crystal & space group & functional & result & expt. \\
\hline
BiY$_6$P$_2$Te$_3$ & C2/m & r²SCAN+rVV10 & principal EFG component V$_{zz}$ at the Bi site 7.36 ×10²¹ V/m²; quadrupole asymmetry parameter for bismuth 0.70; magnitude of C$_Q$(Bi) 75.1 MHz; highest-frequency Bi NQR line 12.0 MHz; principal EFG component V$_{zz}$ at the P site -0.79 ×10²¹ V/m²; quadrupole asymmetry parameter for phosphorus 0.19 & - \\
Pd5ZnSb & P4/mmm & r2SCAN meta-GGA & principal EFG component V$_{zz}$ at the Zn site -0.42 ×10²¹ V/m²; quadrupole asymmetry parameter for zinc 0.00; magnitude of C$_Q$(Zn) 1.23 MHz; highest-frequency Zn NQR line 0.370 MHz; principal EFG component V$_{zz}$ at the Sb site -6.13 ×10²¹ V/m²; quadrupole asymmetry parameter for antimony 0.00 & - \\
In$_3$Pd$_2$La$_3$ & C2/m & r2SCAN meta-GGA & principal EFG component V$_{zz}$ at the Pd site 18.0 ×10²¹ V/m²; quadrupole asymmetry parameter for palladium 0.28; magnitude of C$_Q$(Pd) 287 MHz; highest-frequency Pd NQR line 85.0 MHz & - \\
PtK$_3$HS$_2$O$_6$Cl$_2$ & Cmc2$_1$ & r2SCAN meta-GGA & principal EFG component V$_{zz}$ at the H site 0.56 ×10²¹ V/m²; quadrupole asymmetry parameter for hydrogen 0.92; magnitude of C$_Q$(H) 0.039 MHz; highest-frequency H NQR line 0.038 MHz; principal EFG component V$_{zz}$ at the S site -7.57 ×10²¹ V/m²; quadrupole asymmetry parameter for sulfur 0.49 & - \\
LaRhF6 & R-3 & r2SCAN meta-GGA & principal EFG component V$_{zz}$ at the La site -2.06 ×10²¹ V/m²; quadrupole asymmetry parameter for lanthanum 0.00; magnitude of C$_Q$(La) 10.2 MHz; highest-frequency La NQR line 2.19 MHz; principal EFG component V$_{zz}$ at the Rh site 0.90 ×10²¹ V/m²; quadrupole asymmetry parameter for rhodium 0.00 & - \\
Mo$_4$InS$_8$ & F$\bar{4}$3m & r2SCAN meta-GGA & principal EFG component V$_{zz}$ at the In site 1.47 ×10²¹ V/m²; quadrupole asymmetry parameter for indium 0.32; magnitude of C$_Q$(In) 27.5 MHz; highest-frequency In NQR line 4.54 MHz; principal EFG component V$_{zz}$ at the Mo site -2.70 ×10²¹ V/m²; quadrupole asymmetry parameter for molybdenum 0.57 & - \\
BaAl2Si3O4N4 & Cmc21 & r2SCAN meta-GGA & principal EFG component V$_{zz}$ at the Ba site 15.3 ×10²¹ V/m²; quadrupole asymmetry parameter for barium 0.74; magnitude of C$_Q$(Ba) 87.0 MHz; highest-frequency Ba NQR line 47.3 MHz & - \\
T1-phase NbNaO$_3$ & Cmcm & r2SCAN meta-GGA & principal EFG component V$_{zz}$ at the Nb site 0.27 ×10²¹ V/m²; quadrupole asymmetry parameter for niobium 0.78; magnitude of C$_Q$(Nb) 2.13 MHz; highest-frequency Nb NQR line 0.336 MHz & NbNaO3 (Pmc21): field gradient asymmetry = 0.7 (for Nb, give or take 0.1, by nuclear magnetic resonance), quadrupole coupling = 20.3 MHz (for Nb, for ⁹³Nb, by nuclear magnetic resonance) \\
Ru$_2$CaGeC & Cmcm & r2SCAN meta-GGA & principal EFG component V$_{zz}$ at the C site -3.23 ×10²¹ V/m²; quadrupole asymmetry parameter for carbon 0.29 & - \\
Ru$_3$VTa$_2$ & Pmma & r2SCAN meta-GGA & principal EFG component V$_{zz}$ at the Ta site 4.56 ×10²¹ V/m²; quadrupole asymmetry parameter for tantalum 0.55; magnitude of C$_Q$(Ta) 350 MHz; highest-frequency Ta NQR line 72.5 MHz; principal EFG component V$_{zz}$ at the V site 1.01 ×10²¹ V/m²; quadrupole asymmetry parameter for vanadium 0.62 & - \\
SnHgAg$_2$TeSe$_3$ & Cm & r²SCAN+rVV10 & principal EFG component V$_{zz}$ at the Ag site -4.63 ×10²¹ V/m²; quadrupole asymmetry parameter for silver 0.55; principal EFG component V$_{zz}$ at the Sn site -1.42 ×10²¹ V/m²; quadrupole asymmetry parameter for tin 0.28; principal EFG component V$_{zz}$ at the Te site -40.9 ×10²¹ V/m²; quadrupole asymmetry parameter for tellurium 0.84 & - \\
Hg2Sb3Br & C2/c & r²SCAN+rVV10 & principal EFG component V$_{zz}$ at the Br site -8.67 ×10²¹ V/m²; quadrupole asymmetry parameter for bromine 0.20; magnitude of C$_Q$(Br) 64.7 MHz; highest-frequency Br NQR line 32.6 MHz & - \\
Sc3Zr2N4 & R-3m & r2SCAN meta-GGA & principal EFG component V$_{zz}$ at the Zr site -0.78 ×10²¹ V/m²; quadrupole asymmetry parameter for zirconium 0.00; magnitude of C$_Q$(Zr) 3.32 MHz; highest-frequency Zr NQR line 0.997 MHz & - \\
Al$_4$Ga$_3$Ag & Imm2 & r2SCAN meta-GGA & principal EFG component V$_{zz}$ at the Ag site -2.31 ×10²¹ V/m²; quadrupole asymmetry parameter for silver 0.86 & - \\
NpRhCdO$_6$ & P$\bar{3}$1c & r2SCAN meta-GGA & principal EFG component V$_{zz}$ at the Cd site 2.46 ×10²¹ V/m²; quadrupole asymmetry parameter for cadmium 0.69; principal EFG component V$_{zz}$ at the Rh site -14.6 ×10²¹ V/m²; quadrupole asymmetry parameter for rhodium 0.07; principal EFG component V$_{zz}$ at the O site 7.92 ×10²¹ V/m²; quadrupole asymmetry parameter for oxygen 0.90 & - \\
InNb$_4$C$_2$As & P$\bar{6}$m2 & r2SCAN meta-GGA & principal EFG component V$_{zz}$ at the As site -4.23 ×10²¹ V/m²; quadrupole asymmetry parameter for arsenic 0.00; magnitude of C$_Q$(As) 31.8 MHz; highest-frequency As NQR line 15.9 MHz & - \\
AgGeTeS & Cm & r²SCAN+rVV10 & principal EFG component V$_{zz}$ at the Te site 38.7 ×10²¹ V/m²; quadrupole asymmetry parameter for tellurium 0.88; principal EFG component V$_{zz}$ at the S site 9.75 ×10²¹ V/m²; quadrupole asymmetry parameter for sulfur 0.31; magnitude of C$_Q$(S) 16.4 MHz; highest-frequency S NQR line 8.32 MHz & - \\
MnF4 & I41/a & r²SCAN+U & principal EFG component V$_{zz}$ at the Mn site 3.97 ×10²¹ V/m²; quadrupole asymmetry parameter for manganese 0.23; magnitude of C$_Q$(Mn) 31.7 MHz; highest-frequency Mn NQR line 9.39 MHz & - \\
Rh$_6$MnTi & P4/mmm & r2SCAN meta-GGA & principal EFG component V$_{zz}$ at the Ti site -0.42 ×10²¹ V/m²; quadrupole asymmetry parameter for titanium 0.00; magnitude of C$_Q$(Ti) 2.49 MHz; highest-frequency Ti NQR line 0.533 MHz; principal EFG component V$_{zz}$ at the Mn site 0.55 ×10²¹ V/m²; quadrupole asymmetry parameter for manganese 0.00 & - \\
Mn4Se5S & C2/m & r2SCAN meta-GGA & principal EFG component V$_{zz}$ at the S site 1.38 ×10²¹ V/m²; quadrupole asymmetry parameter for sulfur 0.61; magnitude of C$_Q$(S) 2.31 MHz; highest-frequency S NQR line 1.22 MHz & - \\
Y2Ru2Zn2C & C2/m & r2SCAN meta-GGA & principal EFG component V$_{zz}$ at the Zn site -3.59 ×10²¹ V/m²; quadrupole asymmetry parameter for zinc 0.28; magnitude of C$_Q$(Zn) 10.6 MHz; highest-frequency Zn NQR line 3.13 MHz; principal EFG component V$_{zz}$ at the C site -2.93 ×10²¹ V/m²; quadrupole asymmetry parameter for carbon 0.37 & - \\
Cu$_2$AgLiBr$_4$ & I$\bar{4}$2m & r²SCAN+rVV10 & principal EFG component V$_{zz}$ at the Cu site 0.79 ×10²¹ V/m²; quadrupole asymmetry parameter for copper 0.00; magnitude of C$_Q$(Cu) 4.22 MHz; highest-frequency Cu NQR line 2.11 MHz; principal EFG component V$_{zz}$ at the Br site -9.08 ×10²¹ V/m²; quadrupole asymmetry parameter for bromine 0.58 & - \\
Al$_2$PdRh & P4/mmm & r2SCAN meta-GGA & principal EFG component V$_{zz}$ at the Rh site 2.74 ×10²¹ V/m²; quadrupole asymmetry parameter for rhodium 0.00; principal EFG component V$_{zz}$ at the Pd site 0.93 ×10²¹ V/m²; quadrupole asymmetry parameter for palladium 0.00; magnitude of C$_Q$(Pd) 14.9 MHz; highest-frequency Pd NQR line 4.46 MHz & - \\
ScFeRu & Imma & r2SCAN meta-GGA & principal EFG component V$_{zz}$ at the Ru site -5.45 ×10²¹ V/m²; quadrupole asymmetry parameter for ruthenium 0.27; magnitude of C$_Q$(Ru) 60.6 MHz; highest-frequency Ru NQR line 17.9 MHz & - \\